Computed values

Measurements on Al2O3 (C2/m) find a band gap of 7.4 eV (θ). rev-vdW-DF2 gives theta-Al2O3 (space group C2/m) a calculated band gap of 4.61 eV.

HSEsol gives CuLuSe2 (space group P3m1) a calculated band gap of 1.57 eV.

HSE03 gives Mn2CoSn (space group F-43m) (-2.4% uniaxial strain along [111]) a calculated band gap of 0.00 eV.

PBEsol+SOC predicts that Mn5Fe3 (space group R32) has a calculated band gap of 0.00 eV.

Measurements on ZnMoO4 (wolframite, P2/c) find a band gap of 3.22 eV. PBEsol gives ZnMoO4 (space group I41/a) a calculated band gap of 1.60 eV.

Measurements on TiO2 (anatase, I41/amd) find a band gap of 3.18 eV. QSGW gives baddeleyite TiO2 a calculated band gap of 4.48 eV.

HSE06 predicts that BaMg3La2 (space group P4/mmm) (-4.5% uniaxial strain along [110], other dimensions held) has a calculated band gap of 0.00 eV.

GLLB-SC predicts that Ge5Si (space group P3m1) has a calculated band gap of 0.63 eV.

MS-B86bl predicts that CdZn2HgSe3Te (space group Cm) (remark: doubtful: the gap is so narrow that the bands may be crossed or inverted) has a calculated band gap of 0.11 eV.

DD-r2SCANH predicts that AlAsO4 (space group I-4) (+3% biaxial strain in the (001) plane) has a calculated band gap of 9.38 eV.

evGW0@r2SCAN gives ordered Hf0.5Zr0.5S2 (space group P-3m1) (1 + 1 superlattice) a calculated band gap of 1.97 eV.

HISS gives Rb2Pd3Se4 (space group Fmmm) a calculated band gap of 2.00 eV.

PBEsol+DMFT predicts that Nb3SeS8 (space group C2/m) has a calculated band gap of 0.00 eV.

PBEsol predicts that ordered Cd0.5Hg0.5S (space group R3m) (at 4.5 GPa) (remark: doubtful: the gap is so narrow that the bands may be crossed or inverted) has a calculated band gap of 0.13 eV.

Experimentally, ZnO (P63mc) has a band gap of 3.2 eV (bulk). HSEsol gives ZnO (space group R3m) a calculated band gap of 2.40 eV.

HSE06 gives Ti4GaGe (space group P-6m2) (on the lattice of Ti4GaSn) a calculated band gap of 0.00 eV.

r2SCAN+D3(BJ) predicts that Al4TeSe3At4 (space group P1) has a calculated band gap of 1.57 eV.

MS2 predicts that LiRuF6 (space group R-3) has a calculated band gap of 1.66 eV.

BEEF-vdW predicts that Fe3N2 (space group I4/mmm) (+1.5% uniaxial strain along [100], other dimensions held) (remark: not the ground state) has a calculated band gap of 0.00 eV.

DD-r2SCANH gives ordered Mg0.75Cd0.25O (space group C2/m) a calculated band gap of 5.26 eV.

GW (G₀W₀@PBEsol) gives NbIrPb (space group F-43m) (on the lattice of NbIrSn) a calculated band gap of 1.00 eV.

In experiments on unstrained Zr (P63/mmc), the band gap is 0 eV (a metal, no gap). rev-vdW-DF2 predicts that α-Zr (+3% shear strain between [11-20] and [0001]) has a calculated band gap of 0.00 eV.

HSE06 predicts that BaZnGe (space group P63/mmc) (+1.6% biaxial strain in the (0001) plane) has a calculated band gap of 0.00 eV.

r2SCAN+D4 predicts that ZnSiN2 (space group R3m) (at 9 GPa) has a calculated band gap of 1.40 eV.

HSE06 gives BaLaZn4 (space group P6/mmm) a calculated band gap of 0.00 eV.

HSE06 predicts that MgCdZn2Te4 (space group P-4m2) has a calculated band gap of 2.10 eV.

In the lab, InP0.6As0.4 (alloy, F-43m) shows a band gap of 0.93 eV (film, 4 K, photoluminescence). MVS gives ordered InP0.6As0.4 (space group Imm2) a calculated band gap of 1.56 eV.

HSE06 gives KHgBiBr3Cl3 (space group P1) a calculated band gap of 3.67 eV.

HSE06 gives Rb2Na2TiSe4 (space group C222) a calculated band gap of 2.93 eV.

LDA predicts that Ba2SiS4 (space group P21/m) has a calculated band gap of 2.96 eV.

Experiment gives Al0.25In0.75P (alloy, P63mc) a band gap of 2.05 eV (nanostructure, 300 K, cathodoluminescence). PBE0 gives ordered Al0.25In0.75P (space group P-43m) (-2% uniaxial strain along [111]) a calculated band gap of 2.66 eV.

r2SCAN predicts that Al2BP3 (space group P3m1) (-0.5% biaxial strain in the (0001) plane) has a calculated band gap of 1.29 eV.